Simulation summary

We ran MACE-MPA-0 (machine-learned potential) on rutile SnO2 (shear strain of +1.2% between the [001] and [100] directions) (remark: without LO-TO splitting) and found that its maximum zone-center phonon frequency (no LO-TO splitting) is 706 cm^-1. Experiment gives unstrained SnO2 (rutile (cassiterite), P42/mnm) a highest zone-centre phonon of 773 cm⁻¹ (Raman).
When cubic Cs3AlF6 (space group Fm-3m) (+1% uniaxial strain along [111]) is calculated with DFT-r2SCAN, the static εr is 9.4.
We ran DFT-r2SCAN on YGa2AlN4 (space group I-4m2) and found that its volume per atom is 10.8 Å^3/atom.
We ran HSEsol on HfO2 (space group P3121, #152) and found that its calculated direct gap Eg,dir is 6.134 eV. In the lab, HfO2 (phase not stated) shows a smallest direct gap of 5.9 eV.
When AlBN2 (space group R3m, #160) (ε_biax = -1% in the (0001) plane) is calculated with DFT-PBE (remark: without LO-TO splitting), the maximum zone-center phonon frequency (no LO-TO splitting) is 1008 cm^-1.
We ran optB88-vdW on FePtNi6 (space group P4/mmm) and found that its density of states N(E) averaged over approximately EF ± 0.2 eV is 1.285 states/eV per atom, its spin polarisation in the vicinity of the Fermi level is -61.76 % and its largest atomic spin magnetic moment is 2.823 μ_B.
We ran DFT-PBE on CoSn3 (space group P42/mnm, #136) and found that its formation enthalpy is 0.14 eV per atom.
When Pt2Ni3Cu5 (space group C2/m, #12) (-3% [100] uniaxial strain) is calculated with DFT-PBE, the volume per atom is 12.3 Å^3/atom.
When Au3Sn2Sb2 (space group Cm) is calculated with DFT-PBEsol, the mean first-shell distance at the Au site is 2.945 Å.
We ran DFT-PBE on Tl3BiSe3 (space group R3m, #160) and found that its calculated band gap Eg is 0.98 eV.
When ordered Cd0.25Zn0.75O (space group P-4m2, #115) is calculated with DFT-PBEsol, the volume per atom is 12.8 Å^3/atom.
When LuAl3O6 (space group R3, #146) (-1.6% [1-100] uniaxial strain) is calculated with AM05, the calculated direct gap Eg,dir is 5.003 eV.
We ran DFT (LDA) on ordered InP0.4Sb0.6 (space group Imm2, #44) (-1% [010] uniaxial strain) and found that its calculated band gap Eg is 0.00 eV.
We ran GFN1-xTB (tight binding) on Si6CGe5 (space group P3m1, #156) (+3% biaxial strain parallel to (0001), zero out-of-plane strain) and found that its density of states N(E) averaged over approximately EF ± 0.4 eV is 0.100 states/eV per atom, its strain energy Es is 24.74 meV atom⁻¹ and its mean in-plane stress σ∥ (positive = tensile) is 5.721 GPa.
We ran rigid-ion Morse (force field) on SnSiO4 (space group R-3m) (remark: without LO-TO splitting) and found that its maximum zone-center phonon frequency (no LO-TO splitting) is 1047 cm^-1.
When YGaO3 (space group R-3c, #167) (in the unit cell of YAlO3) is calculated with DFT-PBE (remark: doubtful), the directional harmonic mean hole mass ⟨1/mh*⟩⁻¹ is 1.566 m_e.
We ran DFT-PBE on Al4SbAs3 (space group P-43m) (on the lattice of Ga4SbAs3) and found that its average nearest-neighbor distance ⟨dNN⟩ is 2.530 Å and its average nearest-neighbor distance at the 4-coordinate Al site is 2.545 Å.
When ordered Ge0.5Si0.5O2 (space group C2, #5) (C2 configuration, 75% heteroatomic pairs) is calculated with DFT-PBE, the lattice parameter a is 5.172 Å, the lattice parameter b is 8.813 Å, the lattice parameter c is 8.536 Å, the theoretical density is 2.815 g/cm3 and the average nearest-neighbor distance ⟨dNN⟩ is 1.664 Å.
We ran DFT-PBE on Ba2PbTiO6 (space group Fm-3m, #225) and found that its formation enthalpy is -2.37 eV per atom.
When AlSb (space group F-43m) is calculated with DFT (LDA), the volume per atom is 28.8 Å^3/atom. Experimentally, it has a volume of 28.86 Å³/atom (diffraction).
We ran MACE-MPA-0 (machine-learned potential) on GaIn2N2As (space group P3m1) and found that its lowest ω_opt(Γ) (< 0 if imaginary) is 56.31 cm^-1.
When ordered Hf0.2Ti0.8N (space group I4/m, #87) (-1.6% [100] uniaxial strain) is calculated with DFT-PBE, the density of states N(E) averaged over approximately EF ± 0.2 eV is 0.423 states/eV per atom, the strain energy Es is 4.025 meV atom⁻¹ and the σ_uniaxial (tensile > 0) is -8.140 GPa.
When Ta2RuFe (space group P4/mmm, #123) (in the unit cell of V2RuFe) is calculated with DFT-r2SCAN, the magnetic moment is 0.33 μ_B/atom.
When PbFCl-type ZrOS (ε_biax = +1% in the (001) plane) is calculated with DFT-PBE, the (001) out-of-plane strain is -0.760 %.
When MgCd3S2Se2 (space group Cm, #8) (-3% biaxial strain parallel to (001), zero out-of-plane strain) is calculated with DFT-r2SCAN, the electron effective mass is 0.17 m_e.
We ran HSE06@PBE on Sn3S2Se4 (space group C2/m, #12) (C2/m configuration, 44% heteroatomic pairs) and found that its calculated band gap Eg is 1.17 eV.
When PbTiO3 (space group Pm-3m, #221) (in the unit cell of PbHfO3) is calculated with DFT-PBE (remark: doubtful), the directional harmonic mean hole mass ⟨1/mh*⟩⁻¹ is 1.768 m_e.
When GeBiSbS4 (space group I-4m2, #119) is calculated with revTPSS (remark: doubtful: it includes the strain energy of another functional's geometry), the formation enthalpy is -0.21 eV per atom.
When trigonal Se (space group P3221) (-3.6% biaxial strain in the (0001) plane, other dimensions held) is calculated with r²SCAN+rVV10, the lowest ω_opt(Γ) (< 0 if imaginary) is 124.5 cm^-1.
We ran DFT-r2SCAN on K2Ge2CS (space group P3m1, #156) and found that its density of states N(E) averaged over approximately EF ± 0.2 eV is 0.653 states/eV per atom.
When In4Ga3BN8 (space group Pm, #6) is calculated with GFN1-xTB (tight binding) (remark: without LO-TO splitting), the maximum zone-center phonon frequency (no LO-TO splitting) is 882 cm^-1.
We ran DFT-PBE on FeCoB (space group Ima2, #46) and found that its magnetic moment is 1.04 μ_B/atom.